At the RS-DDH level, CS14 (R-3m) (at 2 GPa) shows a calculated smallest direct gap of 3.931 eV. At the DFT-PBEsol level, Co7Pd2 (P-62m) shows a volume of 12 Å³/atom. According to DFT-r2SCAN, La3NiAl3Ge2 (P-62m) has a reflectance at 589 nm of 55.01 %, a refractive index at 589 nm of 3.865, an extinction coefficient at 589 nm of 3.271, a refractive index at 193 nm of 1.309 and an extinction coefficient at 193 nm of 2.242. At the HSE06+D3 level, As2O3 (arsenious oxide) (R3m) (ε_[1-100] = -3%, uniaxial) shows a lattice constant a of 5.198 Å, a density of 3.594 g/cm³, a mean distance to the nearest neighbour of 1.785 Å, a shortest distance from As to its first shell of neighbours of 1.780 Å, a longest distance from As to its first shell of neighbours of 1.794 Å and a mean transverse strain of 1.024 %. In the lab, unstrained As2O3 (arsenolite, Fd-3m) shows a density of 3.865 g/cm³ (X-ray density). At the DFT-PBEsol level, cubic perovskite thallium cadmium trifluoride (remark: doubtful: two programs disagree under PBEsol) shows a volume of 17 Å³/atom. According to DFT-HSE06, MnCsSb (P4/nmm) has a calculated smallest direct gap of 1.451 eV, a hole mass (harmonic mean over directions) of 0.640 m_e and a largest spin moment on one atom of 4.317 μB. Experimentally, it has an ordered moment of 4.31 μB (for Mn, at 10 K, by neutron diffraction). According to DFT-HSE06, NbGaCa2O6 (I4/m) has a volume of 12 Å³/atom. At the DFT-r2SCAN level, ZnBe4Te5 (R-3m) shows a formation energy of 0.1 eV/atom.